DFT results

Calculations on La2Al3Si4 (Cmce) with r2SCAN meta-GGA yield a volume of 19.8 Å³ per atom. With r2SCAN meta-GGA, we obtain for Zr4Ag (C2/m) a volume of 22.0 Å³ per atom. With r2SCAN+rVV10, we obtain for Ca6P3N (R-3) a volume of 25.8 Å³ per atom. With r2SCAN+U, we obtain for Cs3K2NpF9 (P-3m1) a volume of 23.1 Å³ per atom. Calculations on AgMo3O4(PO4)3 (P-1) with r2SCAN+U yield a volume of 13.2 Å³ per atom. Experimentally, it has a volume of 13.05 Å³/atom (diffraction). With r2SCAN+rVV10, we obtain for PtRh2Te6 (P-31m) a volume of 24.3 Å³ per atom. With r2SCAN+U, we obtain for Cu3MnV4O14 (P1) a volume of 13.5 Å³ per atom. With r2SCAN meta-GGA, we obtain for PuPd2Si2 (I4/mmm) a volume of 17.3 Å³ per atom.